Computed values

1. Pd2EuGe2 [P4/nmm]: PET-OMat-S (machine-learned potential) min. optical phonon freq. at Γ (imag. as negative) 54.64 cm⁻¹
2. WSe2 [P42/mnm]: DFT (PBEsol) density of states within about 0.2 eV of the Fermi energy 0.616 states/eV per atom
3. Zn2HgCdS4 [P3m1], under biaxial strain of +1% in the (0001) plane: r2SCAN meta-GGA CBM effective mass 0.14 mₑ
4. Pb6SSe2Te3 [C2/m]: DFT (PBEsol) calculated bandgap 0.42 eV
5. RbKMg2F6 [P4/mmm], -1.6% biaxial strain in the (001) plane: HSE06@PBE calculated lowest direct band-gap energy E_dir 9.930 eV
6. SnSi6 [R3m], lattice fixed to that of GeSi6: DFT (PBE) density of states within about 0.4 eV of the Fermi energy 0.080 states/eV per atom
7. AlLuGa2O6 [R3]: DFT (PBE) CBM effective mass 0.30 mₑ
8. ordered Sc0.5Ga0.5N [Cm], under biaxial strain of -2.25% in the (001) plane: PET-OMat-S (machine-learned potential) elastic strain energy 8.104 meV per atom, half-trace of the in-plane stress tensor (compression negative) -4.480 GPa
9. La2Na2Si3O10 [I4/mmm], -2.4% biaxial strain parallel to (001), zero out-of-plane strain: r2SCAN meta-GGA CBM effective mass 1.11 mₑ
10. KCr3O8 [C2/m], +2% uniaxial strain along [001]: DFT (PBEsol) maximum distance from Cr to its first-shell neighbors 1.922 Å, mean lateral strain ε_lat -0.247 %
11. TiSiO4 [F222]: SevenNet-0+D3(BJ) (machine-learned potential) polycrystalline shear modulus in the Voigt-Reuss-Hill approximation 14.05 GPa, Young's modulus (Voigt–Reuss–Hill average) 39.62 GPa, polycrystalline Poisson's ratio ν (Hill average) 0.410, longitudinal sound speed in the polycrystalline material 6.287 km/s, transverse elastic wave velocity in the polycrystal 2.458 km/s, θ_D from the mean sound velocity 324.9 K
12. WAs2 [P63/mmc]: DFT (PBE) (remark: without LO-TO splitting) highest Γ-point phonon frequency 321 cm⁻¹
13. SnCdO2 [P4mm]: optB86b-vdW (remark: doubtful: it includes the strain energy of another functional's geometry) heat of formation -1.07 eV atom⁻¹
14. Ti3Zr2HfN6 [C2/m], under biaxial strain of -1.5% in the (001) plane: r2SCAN meta-GGA maximum distance from N to its first-shell neighbors 2.241 Å, (001) out-of-plane strain 0.987 %
15. ordered Hf0.5Zr0.5O2 [P-4m2], +1% [110] uniaxial strain: DFT (PBEsol) (remark: doubtful) hole effective mass (harmonic mean over directions) 1.507 mₑ
16. Zn4LaLiGe4 [P4mm]: DFT (PBE) density of states within about 0.2 eV of the Fermi energy 0.192 states/eV per atom
17. GaP: DFT (PBE) (remark: without LO-TO splitting) highest Γ-point phonon frequency 345 cm⁻¹ [measured: highest zone-centre phonon 364.2 cm⁻¹ (far-infrared ellipsometry)]
18. Sc2Ge2Te5 [P-3m1], +3% uniaxial strain along [1-100]: PBEsol0 (remark: doubtful: it includes the strain energy of another functional's geometry) elastic strain energy 9.266 meV per atom
19. TiZr2C3 [P-3m1]: DFT (PBE) density of states within about 0.2 eV of the Fermi energy 0.154 states/eV per atom, orientationally averaged unscreened plasma frequency 3.284 eV, in-plane Drude plasma frequency 3.225 eV, c-axis Drude plasma frequency 3.400 eV, orientation-averaged ρλ product 28.48 10⁻¹⁶ Ω m², ρ_0λ within the basal plane 30.14 10⁻¹⁶ Ω m²
20. NiTi2ZrSi4 [Pm]: r2SCAN meta-GGA density of states within about 0.2 eV of the Fermi energy 0.514 states/eV per atom
21. AlIn3Cu4O8 [P2/m], 2 GPa: DFT (PBEsol) CBM effective mass 0.51 mₑ
22. BaSrTi2O6 [P4/mmm], -1% biaxial strain in the (110) plane: r2SCAN meta-GGA lattice constant a 3.948 Å, c 7.830 Å, density 5.669 g/cm³, average nearest-neighbor distance 2.116 Å, minimum first-shell distance around O 1.923 Å, maximum distance from O to its first-shell neighbors 1.992 Å
23. Ti2LaKO6 [P4/mmm], under biaxial strain of +2.4% in the (001) plane: DFT (PBEsol) cell volume per atom 12.2 Å³/atom
24. Al2GaScN4 [Pm], +2.25% [010] uniaxial strain: DFT (PBEsol) cell volume per atom 11.7 Å³/atom
25. ordered Hf0.25Zr0.75O2 [Pmm2], under biaxial strain of +3% in the (010) plane: DFT (PBE) (remark: without LO-TO splitting) highest Γ-point phonon frequency 686 cm⁻¹
26. Y3AlN4 [I4/mmm], Immm order with 50% unlike pairs: PW91 (remark: doubtful: it includes the strain energy of another functional's geometry) heat of formation -1.43 eV atom⁻¹
27. PdCo3 [P4/mmm]: SCAN density of states within about 0.2 eV of the Fermi energy 0.622 states/eV per atom, Fermi velocity averaged over the Fermi surface 4.666 10⁵ m/s, spin polarization near the Fermi level -53.39 %, largest local spin magnetic moment μ_spin 1.987 μB
28. SnGe4Pb [P3m1]: DFT (PBE) (remark: without LO-TO splitting) highest Γ-point phonon frequency 230 cm⁻¹
29. Ni2PtCo2 [R3m]: DFT (PBEsol) density of states within about 0.2 eV of the Fermi energy 1.223 states/eV per atom, spin polarization near the Fermi level -72.02 %, largest local spin magnetic moment μ_spin 1.775 μB
30. Au4ZrS4 [I-42m]: MACE-MPA-0 (machine-learned potential) heat of formation -0.30 eV atom⁻¹
31. Sn2In2Ag [I4mm], under biaxial strain of -2.25% in the (001) plane: SevenNet-0 (machine-learned potential) cell volume per atom 25.5 Å³/atom
32. Ga6SbBi5 [Pmm2], +1.6% [100] uniaxial strain: r2SCAN meta-GGA lattice constant a 4.539 Å, lattice parameter b 13.44 Å, c 6.241 Å, density 6.913 g/cm³, average nearest-neighbor distance 2.726 Å, minimum first-shell distance around Bi 2.744 Å